First-principles data

AlBN2 [R3m], (11-20) surface, 4.3 Å film by LAK -> ionization potential 5.00 eV
monoclinic In4GaAs3Sb2 [Cm, monoclinic], (0 1 0)-oriented surface, 4.4 Å thick film by N12-SX -> ionization potential 5.16 eV
cubic LiBa2RuO6 (lithium barium ruthenium oxide) [Fm-3m, cubic], (1 1 0)-oriented surface, 5.6 Å thick film by HISS (remark: doubtful: this k-mesh is coarse for a metal) -> ionization potential 6.58 eV
HgGa2Po4 [I-42m], (101) surface, 16.5 Å film by r2SCAN meta-GGA -> ionization potential 4.92 eV
orthorhombic K2TlBr3 (potassium thallium bromide) [Immm, orthorhombic], (0 0 1)-oriented surface, 20.9 Å thick film by HSE06 hybrid DFT -> ionization potential 5.55 eV
orthorhombic Sr3In2P4 (strontium indium phosphide) [Pnnm, orthorhombic], (0 0 1)-oriented surface, 4.3 Å thick film by TASK -> ionization potential 3.69 eV
Ca2RhF8 [C2/m], (001) surface, 8.5 Å film by HSE12s (remark: doubtful: this k-mesh is coarse for a metal) -> ionization potential 8.51 eV
HfSnSSe3, 2D slab by LAK -> ionization potential 6.47 eV
Mo2S2SeTe, sheet by mTASK (remark: doubtful) -> ionization potential 4.96 eV
hexagonal CdZn2S2Se [P6_3mc, hexagonal], (10-10)-oriented surface, 3.4 Å thick film by r2SCAN meta-GGA -> ionization potential 5.92 eV
LiGaSi [F-43m], (110) surface, 4.1 Å film by HISS -> ionization potential 3.68 eV
rhombohedral bismuth indate [R3c, rhombohedral], (11-20)-oriented surface, 11.7 Å thick film by GGA-PBEsol -> ionization potential 5.91 eV
rhombohedral yttrium scandate [R-3, rhombohedral], (10-11)-oriented surface, 9.1 Å thick film by r2SCAN meta-GGA -> ionization potential 4.70 eV
rhombohedral germanium selenide [R-3m, rhombohedral], 2D slab, 4L by MVS -> ionization potential 4.30 eV [measured: GeSe (orthorhombic layered, Pnma): ionisation energy 5.48 eV (XPS)]
tetragonal cadmium selenide [P4_2/mnm, tetragonal], (1 0 1)-oriented surface, 11.2 Å thick film by HSE06 hybrid DFT -> ionization potential 6.28 eV [measured: CdSe (phase not stated): ionisation energy 6.62 eV (photothreshold)]
rhombohedral CdAl4Sb4S [R3m, rhombohedral], (11-20)-oriented surface, 4.3 Å thick film by r2SCAN meta-GGA -> ionization potential 5.48 eV
tetragonal BaSe2S [P-42_1m, tetragonal], (1 0 0)-oriented surface, 7.1 Å thick film by HSE06 hybrid DFT -> ionization potential 5.75 eV
rhombohedral lanthanum(III) selenide [R-3c, rhombohedral], (0001)-oriented surface, 13.0 Å thick film by GGA-PBEsol -> ionization potential 6.54 eV
AsP [C2/m], sheet, 2 layers by GGA-PBEsol -> ionization potential 5.22 eV
rhombohedral CdSn3Se4 (cadmium tin selenide) [R-3m, rhombohedral], (10-10)-oriented surface, 6.0 Å thick film by GGA-PBEsol -> ionization potential 4.78 eV
Cs2AuH5 [I4mm], (100) surface, 9.3 Å film by GGA-PBEsol -> ionization potential 3.11 eV
CdSnGe2O6 [C2/c], (001) surface, 5.3 Å film by SG4 -> ionization potential 6.07 eV
AuGaS2 [Cc], (010) surface, 16.8 Å film by HSE06 hybrid DFT -> ionization potential 6.39 eV
Tl4InI5 [Immm], (010) surface, 13.7 Å film by mBEEF -> ionization potential 5.44 eV
TaMoReSe6 (tantalum molybdenum rhenium selenide), substitutional Br on the Se site (next to 1 Mo and 2 Re) in a sheet, site fraction 1/18 by GGA-PBEsol (remark: doubtful) -> ionization potential 4.18 eV
tetragonal MgCu2SiS4 [I-42m, tetragonal], (1 0 0)-oriented surface, 10.8 Å thick film by HSE06 hybrid DFT -> ionization potential 6.64 eV
hexagonal BaPdO3 (barium palladium oxide) [P6_3mc, hexagonal], (11-20)-oriented surface, 11.3 Å thick film by mBEEF -> ionization potential 5.15 eV
tetragonal tantalum nitride [I4_1md, tetragonal], (1 1 0)-oriented surface, 13.3 Å thick film by HISS+SOC -> ionization potential 3.09 eV
orthorhombic scandium oxybromide [Pmmn, orthorhombic], 2D slab, 3L by rVV10 -> ionization potential 7.29 eV
tetragonal ordered Sn0.2Ge0.8 [I4_1/a, tetragonal], (1 0 1)-oriented surface, slab thickness 9.9 Å, H-passivated by PBEsol+D3(BJ) -> ionization potential 4.54 eV
rhombohedral In4AlN2As3 [R3m, rhombohedral], (11-20)-oriented surface, 7.8 Å thick film by r2SCAN+rVV10 -> ionization potential 5.23 eV
monoclinic CuSnBiTe3 (copper tin bismuth telluride) [P2_1/m, monoclinic], (0 1 0)-oriented surface, 8.5 Å thick film by sX-LDA (remark: doubtful: this k-mesh is coarse for a metal) -> ionization potential 5.37 eV